Calculated properties

## CsMnFeCl6 (space group P312)
DFT-r2SCAN results
remark: not the ground state
lattice parameter along the a axis: 6.419 Å
lattice constant c: 7.849 Å
mass density: 2.705 g/cm³
mean nearest-neighbour distance: 2.534 Å

## intermetallic HfTiCu (space group P4/nmm), +0.75% isotropic strain within the (110) plane
DFT-r2SCAN results
lattice parameter along the a axis: 3.066 Å
lattice constant c: 10.81 Å
mass density: 9.473 g/cm³
mean nearest-neighbour distance: 2.721 Å
shortest Hf–neighbor distance in the first coordination shell: 2.856 Å
maximum first-shell Hf–neighbour separation r_max: 3.429 Å

## Pt2Ge3Se5 (space group R-3m)
DFT-r2SCAN results
lattice parameter along the a axis: 3.866 Å
lattice constant c: 46.12 Å
mass density: 8.368 g/cm³
mean nearest-neighbour distance: 2.682 Å
shortest Pt–neighbor distance in the first coordination shell: 2.620 Å
maximum first-shell Pt–neighbour separation r_max: 2.629 Å

## intermetallic HfTi2Zn2Al2 (space group C2/m), +1.5% isotropic strain within the (001) plane
DFT-r2SCAN results
lattice parameter along the a axis: 8.492 Å
lattice parameter b: 5.925 Å
lattice constant c: 9.475 Å
mass density: 6.559 g/cm³
mean nearest-neighbour distance: 2.657 Å
shortest Ti–neighbor distance in the first coordination shell: 2.794 Å

## Nb2Ti4Mo3 (space group P-3m1)
DFT-PBEsol results
lattice parameter along the a axis: 4.587 Å
lattice constant c: 7.886 Å
mass density: 7.686 g/cm³
mean nearest-neighbour distance: 2.576 Å

## intermetallic SrAu5Zn (space group I-4m2), at 5 GPa
DFT-r2SCAN results
lattice parameter along the a axis: 7.083 Å
lattice constant c: 5.263 Å
mass density: 14.31 g/cm³
mean nearest-neighbour distance: 2.775 Å
shortest Sr–neighbor distance in the first coordination shell: 3.043 Å
maximum first-shell Sr–neighbour separation r_max: 3.285 Å

## C3H20Cl2N2O5Pt (space group P-1), at 1.5 GPa
r2SCAN+D3(BJ) results
lattice parameter along the a axis: 6.169 Å
lattice parameter b: 7.342 Å
lattice constant c: 12.81 Å
mass density: 2.635 g/cm³
mean nearest-neighbour distance: 1.136 Å
shortest Pt–neighbor distance in the first coordination shell: 1.996 Å
experiment: C3H20Cl2N2O5Pt (P-1): a = 6.197, b = 8.163, c = 12.978 Å (single crystal, 150 K, single-crystal X-ray diffraction, on the paper's own axes)

## strontium vanadium selenide (Sr3V2Se7) (space group I4/mmm)
DFT-PBEsol results
lattice parameter along the a axis: 4.716 Å
lattice constant c: 26.40 Å
mass density: 5.191 g/cm³
mean nearest-neighbour distance: 2.624 Å
shortest V–neighbor distance in the first coordination shell: 2.379 Å
maximum first-shell V–neighbour separation r_max: 2.470 Å

## BaSrIr2Rh4In8 (space group P2/m)
DFT-r2SCAN results
lattice parameter along the a axis: 7.803 Å
lattice parameter b: 4.502 Å
lattice constant c: 10.40 Å
mass density: 9.099 g/cm³
mean nearest-neighbour distance: 2.830 Å
lattice angle β of the conventional cell: 104.4 °

## CrB-type vanadium monoboride, -1.5% uniaxial strain parallel to [010]
DFT-r2SCAN results
lattice parameter along the a axis: 3.044 Å
lattice parameter b: 7.891 Å
lattice constant c: 2.962 Å
mass density: 5.765 g/cm³
mean nearest-neighbour distance: 2.006 Å
shortest V–neighbor distance in the first coordination shell: 2.225 Å
experiment: VB (Cmcm): a = 3.062, b = 8.05, c = 2.973 Å (295 K, diffraction, on the paper's own axes); unstrained VB (Cmcm): density = 5.6 g/cm³ (specific gravity)

## fcc Rn, initially FCC
HSE06+D3 results
lattice parameter along the a axis: 6.747 Å
mass density: 4.801 g/cm³
mean nearest-neighbour distance: 4.771 Å
shortest interatomic distance involving Rn: 4.771 Å

## gallium aluminum phosphide (GaAl5P6) (space group P31m), +0.5% uniaxial strain parallel to [11-20]
DFT-PBEsol results
lattice parameter along the a axis: 6.680 Å
lattice constant c: 6.332 Å
mass density: 2.641 g/cm³
mean nearest-neighbour distance: 2.365 Å
shortest Ga–neighbor distance in the first coordination shell: 2.361 Å
maximum first-shell Ga–neighbour separation r_max: 2.366 Å